Calculated properties

β-dimagnesium silicide
functional: GW (G0W0 from PBE)
computed E_gap: 0.54 eV
measured: band gap = 0.77 eV (antifluorite, 0 K)

Al1 Mo1 Ta1 Ti1 (No. 99)
functional: r²SCAN
computed E_gap: 0.00 eV

potassium magnesium hydride (No. 221), -1.5% uniaxial strain along [111]
functional: PBE+D3(BJ)
computed E_gap: 2.67 eV

theta-tantalum(III) nitride (No. 187)
functional: r2SCAN+SOC
computed E_gap: 0.00 eV
measured: TaN (ε, hexagonal B35): band gap = 0 eV (a metal, no gap)

Nowotny–Juza lithium zinc arsenide, -3% biaxial strain in the (001) plane
functional: HSE06@PBE
computed E_gap: 1.40 eV
measured: unstrained LiZnAs (F-43m): band gap = 1.51 eV (300 K, optical absorption edge)

Br1 K1 O3 (No. 160), +2.4% biaxial strain in the (0001) plane
functional: HSE06
remark: doubtful: the step to a band edge, which was taken from another method's bands, may not hold here
computed E_gap: 5.26 eV

CdAs2O6 (P-31m), +2.25% uniaxial strain along [0001]
functional: LDA
computed E_gap: 2.00 eV

NaCl-type calcium monosulfide, +0.8% biaxial strain in the (111) plane
functional: LDA
computed E_gap: 1.95 eV
measured: unstrained CaS (Fm-3m): band gap = 4.43 eV

InAl3P4 (I-42m)
functional: PBEsol
computed E_gap: 1.56 eV

Al1 In1 Sb2 (No. 115), on the lattice of GaAlSb2
functional: HSE06
computed E_gap: 1.26 eV

zinc-blende indium monophosphide, +2.4% uniaxial strain along [111]
functional: GW (G0W0 from PBE)
computed E_gap: 0.99 eV
measured: unstrained InP (zinc blende, F-43m): band gap = 1.34 eV (300 K)

rutile germanium(IV) oxide
functional: GW (G0W0 from PBE)
computed E_gap: 3.61 eV
measured: optical gap = 5.35 eV (rutile, direct-allowed transition)

rhombohedral potassium metaniobate (No. 160), +1% uniaxial strain along [0001]
functional: GW (G0W0 from LDA)
computed E_gap: 3.66 eV

C2 Si1 Ti1 (No. 156), +1% uniaxial strain along [0001]
functional: HSE06
computed E_gap: 1.73 eV

Al1 B3 N4 (No. 8)
functional: PBEsol
computed E_gap: 4.36 eV

α-germanium(II) telluride (No. 160), at 1 GPa
functional: B3PW91
computed E_gap: 1.16 eV
measured: GeTe (R3m) at ambient pressure: optical gap = 0.5 eV

K (Im-3m), -1% uniaxial strain along [110]
functional: LDA
computed E_gap: 0.00 eV
measured: unstrained K (bcc, Im-3m): band gap = 0 eV (a metal, no gap)

sphalerite-type cadmium(II) telluride
functional: PBE0
computed E_gap: 2.14 eV
measured: band gap = 1.56 eV (bulk)

B6 Ta1 V2 (No. 166)
functional: PBE
computed E_gap: 0.00 eV

β-cristobalite SiO2 (I-42d)
functional: GW (G0W0 from PBE)
computed E_gap: 8.93 eV
measured: SiO2 (amorphous, fused silica): band gap = 9.0 eV (298 K)

epsilon-iron monosilicide (No. 198), at 8 GPa
functional: GW (G0W0 from PBE)
remark: doubtful
computed E_gap: 0.18 eV
measured: FeSi (cubic B20, P213) at ambient pressure: band gap = 0.07 eV (single crystal, infrared reflectivity)

BSb (F-43m)
functional: HSE06@PBE
computed E_gap: 1.23 eV

Ga2AlSb3 (I-4m2)
functional: HSE06@PBE
computed E_gap: 1.02 eV

Al1 In2 Sb3 (No. 119), on the lattice of Ga2AlSb3
functional: PBEsol
computed E_gap: 0.83 eV